[DFT (PBE)] magnesium zinc oxide Mg2ZnO3, film, in (001) orientation,, approx. thickness: 9 Å, orientation: {110} (parent cubic basis): lattice parameter along the a axis = 3.029 Å, lattice constant b = 4.275 Å, average distance from each atom to its closest neighbor = 2.049 Å, thickness d from the bottommost to the topmost atom = 7.558 Å
[DFT (r2SCAN)] hafnium zirconium titanium nitride HfZrTiN3 (C2), C substitutional on N (site 3 of 3), 1 out of 15: lattice parameter along the a axis = 5.484 Å, lattice constant b = 9.485 Å, lattice parameter c = 3.163 Å, ⟨d_NN⟩ (dopant site, 6-fold coordination) = 2.211 Å, volumetric strain based on volume per atom = 0.557 %
[DFT (PBE)] barium lead titanium oxide Ba2PbTiO6 (P4mm): lattice parameter along the a axis = 5.851 Å, lattice parameter c = 4.359 Å
[DFT (PBE)] ZnSnPAs (Pmm2), Al substitutional on Zn, 1 out of 8: lattice parameter along the a axis = 4.180 Å, lattice constant b = 4.123 Å, lattice parameter c = 5.791 Å, ⟨d_NN⟩ (dopant site, 4-fold coordination) = 2.453 Å, volumetric strain based on volume per atom = 0.936 %
[DFT (PBEsol)] zinc-blende AlAs (F-43m) (remark: doubtful): lattice parameter along the a axis = 5.681 Å, average distance from each atom to its closest neighbor = 2.460 Å; vs observed: a = 5.66 Å (298 K)
[DFT (PBEsol)] Al4As3Sb (Cm), under +1.2% of biaxial strain in the (10-10) plane (on the ordered crystal's own axes): lattice parameter along the a axis = 7.052 Å, lattice constant b = 4.149 Å, lattice parameter c = 13.78 Å
[DFT (PBE)] indium gallium aluminum oxide In2GaAlO6 (P-6m2), Pb substitutional on In, 1 out of 6: lattice parameter along the a axis = 3.353 Å, lattice parameter c = 12.20 Å, ⟨d_NN⟩ (dopant site, 6-fold coordination) = 2.355 Å, volumetric strain based on volume per atom = 2.145 %
[DFT (PBEsol)] ordered Ge0.5Si0.5O2 (Cmmm), Al substitutional on Si, in-plane biaxial strain of -1.5%, (001)-oriented ({001} in the tetragonal setting), 1 of 8 sites doped: lattice parameter along the a axis = 5.971 Å, lattice constant b = 6.037 Å, lattice parameter c = 2.823 Å, ⟨d_NN⟩ (dopant site, 6-fold coordination) = 1.869 Å, volumetric strain based on volume per atom = 0.539 %
[DFT (PBEsol)] Ti5CN4 (C2/m): lattice parameter along the a axis = 9.905 Å, lattice constant b = 2.984 Å, lattice parameter c = 7.315 Å
[DFT (r2SCAN)] tungsten molybdenum nitride W2MoN3 (P-6m2): lattice parameter along the a axis = 2.863 Å, lattice parameter c = 8.655 Å
[DFT (PBE)] titanium silicide TiSi (Cmmm): lattice parameter along the a axis = 3.636 Å, lattice constant b = 4.219 Å, lattice parameter c = 3.812 Å
[DFT (PBEsol)] PtNi3Al4 intermetallic (R3), Ga substitutional on Al (next to 6 Al, 6 Ni and 1 Pt), doped with 25% gallium: lattice parameter along the a axis = 6.589 Å, lattice parameter c = 8.108 Å, ⟨d_NN⟩ (dopant site, 13-fold coordination) = 2.687 Å, volumetric strain based on volume per atom = 0.215 %
[DFT (PBEsol)] CuPt-ordered In0.5Al0.5P (R3m): lattice parameter along the a axis = 4.009 Å, lattice parameter c = 19.66 Å
[DFT (PBEsol)] Ge3Si5 (P3m1): lattice parameter along the a axis = 3.894 Å, lattice parameter c = 12.84 Å
[rVV10] NbWSe4 (P-6m2), Sb substituting for Nb, 1 in 4: lattice parameter along the a axis = 3.479 Å, lattice parameter c = 13.07 Å, ⟨d_NN⟩ (dopant site, 6-fold coordination) = 2.789 Å, volumetric strain based on volume per atom = 3.189 %
[DFT (PBEsol)] TiGeSi (Fdd2): lattice parameter along the a axis = 4.876 Å, lattice constant b = 8.616 Å, lattice parameter c = 8.356 Å
[DFT (r2SCAN)] CaPd2As2 (P4/mmm): lattice parameter along the a axis = 4.205 Å, lattice parameter c = 5.434 Å, density = 6.960 g/cm³, average distance from each atom to its closest neighbor = 2.683 Å, Ca–neighbour distance averaged over the 16 closest atoms = 3.334 Å
[DFT (r2SCAN)] pyrite-type PdSe2: lattice parameter along the a axis = 6.237 Å
[PBE+D3(BJ)] W3MoTe7Se (Pm): lattice parameter along the a axis = 6.211 Å, lattice constant b = 3.452 Å, lattice parameter c = 13.36 Å, density = 9.400 g/cm³, average distance from each atom to its closest neighbor = 2.710 Å, angle β between the conventional lattice vectors a and c = 92.24 deg
[DFT (PBE)] BaSrCa2N2Cl2 (R3m), Te substitutional on Cl (next to 3 Ca and 3 Sr), 1 out of 8: lattice parameter along the a axis = 3.857 Å, lattice parameter c = 42.59 Å, ⟨d_NN⟩ (dopant site, 6-fold coordination) = 3.131 Å, volumetric strain based on volume per atom = 2.367 %
[DFT (PBE)] niobium antimonide Nb5Sb4 (I4/m): lattice parameter along the a axis = 10.41 Å, lattice parameter c = 3.579 Å, density = 8.152 g/cm³, average distance from each atom to its closest neighbor = 2.832 Å, closest atom–atom distance = 2.816 Å; vs observed: a = 10.314, c = 3.557 Å (Ti5Te4 type), density 8.17 g/cm³
[PBE+D3(BJ)] cadmium indium aluminum sulfide CdInAlS4 (R3m): lattice parameter along the a axis = 3.844 Å, lattice parameter c = 37.33 Å, density = 3.989 g/cm³, average distance from each atom to its closest neighbor = 2.375 Å, average spacing between neighboring layers = 12.44 Å
[DFT (PBEsol)] B1 ZrC, N substitutional on C, 1 out of 16: lattice parameter along the a axis = 4.661 Å, ⟨d_NN⟩ (dopant site, 6-fold coordination) = 2.330 Å, volumetric strain based on volume per atom = -0.420 %
[DFT (PBEsol)] hafnium zirconium niobium nitride Hf2Zr3NbN6 (P3m1), W substitutional on Nb, 1 out of 4: lattice parameter along the a axis = 3.104 Å, lattice parameter c = 16.37 Å, ⟨d_NN⟩ (dopant site, 6-fold coordination) = 2.178 Å, volumetric strain based on volume per atom = -0.275 %
[DFT (r2SCAN)] TiNbAlC (P-6m2): lattice parameter along the a axis = 3.068 Å, lattice parameter c = 13.89 Å
[DFT (PBE)] cesium palladium carbide Cs2PdC2 (P-3m1): lattice parameter along the a axis = 5.734 Å, lattice parameter c = 5.309 Å, density = 4.353 g/cm³, average distance from each atom to its closest neighbor = 2.256 Å, closest atom–atom distance = 1.273 Å; vs observed: a = 5.624 Å (X-ray powder diffraction)
[DFT-LDA] AgAuNi4Sn4 intermetallic (Pm): lattice parameter along the a axis = 5.240 Å, lattice constant b = 4.213 Å, lattice parameter c = 7.311 Å, angle β between the conventional lattice vectors a and c = 90.04 deg
[rev-vdW-DF2] GeSb2SeTe3 (R3m): lattice parameter along the a axis = 4.218 Å, lattice parameter c = 40.74 Å, density = 6.172 g/cm³, average distance from each atom to its closest neighbor = 2.955 Å, average spacing between neighboring layers = 13.58 Å
[DFT (PBEsol)] Ge2SSe3, sheet: lattice parameter along the a axis = 3.514 Å, lattice constant b = 6.116 Å, average distance from each atom to its closest neighbor = 2.485 Å, thickness d from the bottommost to the topmost atom = 3.052 Å, Ge–neighbour distance averaged over the 6 closest atoms = 2.516 Å
[DFT (PBEsol)] Cd3SSe2 (Cm): lattice parameter along the a axis = 22.06 Å, lattice constant b = 4.247 Å, lattice parameter c = 6.930 Å, density = 5.393 g/cm³, average distance from each atom to its closest neighbor = 2.573 Å, angle β between the conventional lattice vectors a and c = 90.02 deg
[DFT (r2SCAN)] BSbO4 (I41/amd), Mo substituting for Sb, 25% Mo: lattice parameter along the a axis = 6.249 Å, lattice parameter c = 5.501 Å, ⟨d_NN⟩ (dopant site, 8-fold coordination) = 2.061 Å, volumetric strain based on volume per atom = -0.347 %
[DFT (PBEsol)] ordered Sc0.5Al0.5N (Cm), Fe substitutional on Al, +1.5% biaxial strain in the (10-10) plane (cubic {211}), 1 in 9 substituted: lattice parameter along the a axis = 5.577 Å, lattice constant b = 3.298 Å, lattice parameter c = 5.754 Å, ⟨d_NN⟩ (dopant site, 4-fold coordination) = 1.995 Å, volumetric strain based on volume per atom = 0.226 %